DFT results

crystal & symmetry & system & functional & average volume per atom [Å³ per atom] & measured \\
\hline
ordered W$_{0.5}$Mo$_{0.5}$O$_3$ & Pmm2 & +1.5% [100] uniaxial strain & GGA-PBE & 14.5 & - \\
SrTlCr2F11 & I4/m & - & PBE+U & 13.1 & - \\
Sc2O3 & C2/m & - & GGA-PBEsol & 11.9 & Sc2O3 (Ia-3): volume 11.92 Å³/atom (diffraction) \\
AuCu3-type YSn$_3$ & Pm$\bar{3}$m & -1.2% [111] uniaxial strain & optB88-vdW & 27.3 & - \\
Cr$_2$AlSn$_2$ & Cmce & - & GGA-PBE & 17.5 & - \\
ordered Ge$_{0.5}$Si$_{2.5}$N$_4$ & R$\bar{3}$m & at a pressure of 3 GPa & GFN1-xTB (tight binding) & 9.1 & - \\
TaMoN & P4/nmm & - & PET-OMat-S (machine-learned potential) & 12.5 & volume 12.34 Å³/atom (diffraction) \\
2H-Si & - & +0.8% [0001] uniaxial strain & r²SCAN & 20.2 & unstrained Si (Fd-3m): volume 20.02 Å³/atom (300 K, diffraction) \\
Cr$_6$Fe$_6$B & Fd$\bar{3}$m & - & GGA-PBE & 10.9 & - \\
LaGa$_3$Te$_4$ & I422 & - & PET-OMat-S (machine-learned potential) & 28.3 & - \\
ordered Cd$_{0.2}$Zn$_{0.8}$O & Cm & -1.6% (001) biaxial strain & GGA-PBEsol & 12.5 & - \\
Be$_{12}$Ti & I4/mmm & - & GGA-PBEsol & 8.5 & - \\
MoRu & P$\bar{6}$m2 & - & r²SCAN & 14.6 & - \\
Zn7S4Se3 & R3m & R3m order with 43% unlike pairs & PET-OMat-S+D3(BJ) (machine-learned potential) & 20.8 & - \\
Ti2HfCN2 & P3m1 & -1.2% biaxial strain in the (0001) plane & PET-OMat-S (machine-learned potential) & 10.4 & - \\
Ca$_3$BN$_2$Br$_3$ & R32 & +2% (0001) biaxial strain & r²SCAN & 25.4 & - \\
GeO$_2$ & P4$_1$2$_1$2 & - & WC & 13.9 & GeO2 (P42/mnm): volume 9.23 Å³/atom (diffraction) \\
Ca$_2$CoNi$_2$Ge$_2$ & Pmma & - & GGA-PBE & 18.1 & - \\
Na$_2$LiS$_3$ & Amm2 & - & PET-MAD-S 1.6 (machine-learned potential) & 20.5 & - \\
ordered Ta$_{0.25}$Nb$_{0.75}$C & Imm2 & - & GGA-PBEsol & 11.3 & - \\
Ir$_{4}$CuCoO$_{8}$ & F$\bar{4}$3m & - & GGA-PBEsol & 11.3 & - \\
Ge-II & - & - & GFN1-xTB (tight binding) & 19.2 & Ge (Fd-3m): volume 22.64 Å³/atom (298 K, diffraction) \\
CoAuIn$_4$ & R$\bar{3}$m & +2.4% (10$\bar{1}$0) biaxial strain & GGA-PBE & 22.8 & - \\
ordered Ba$_{0.5}$Ca$_{0.5}$HfO$_3$ & Imm2 & - & GGA-PBEsol & 13.5 & - \\
PbCdTe$_2$ & P$\bar{6}$m2 & - & PBE+D3(BJ) & 38.7 & - \\
BePr$_3$PS$_4$ & P$\bar{4}$3m & - & GGA-PBEsol & 23.5 & - \\
HgNi3OF6 & Cmc21 & - & PBE+U & 12.0 & - \\
In$_2$GaNAs$_2$ & P3m1 & at a pressure of 3 GPa & PET-OMAD-S (machine-learned potential) & 21.3 & - \\
S1 Sb2 Se1 Te1 & R3m & (0001)-plane biaxial strain: -2.25% & r2SCAN+rVV10 & 27.3 & - \\
PtAu & P$\bar{6}$m2 & +0.5% [0001] uniaxial strain & PET-OMat-S (machine-learned potential) & 16.7 & - \\
Co$_4$AlSiO$_8$ & F$\bar{4}$3m & - & PET-OMat-S (machine-learned potential) & 10.0 & - \\
hexagonal close-packed Li & - & -2% [11$\bar{2}$0] uniaxial strain & PET-MAD-S 1.6 (machine-learned potential) & 21.0 & unstrained Li (P63/mmc): volume 21.34 Å³/atom (78 K, diffraction) \\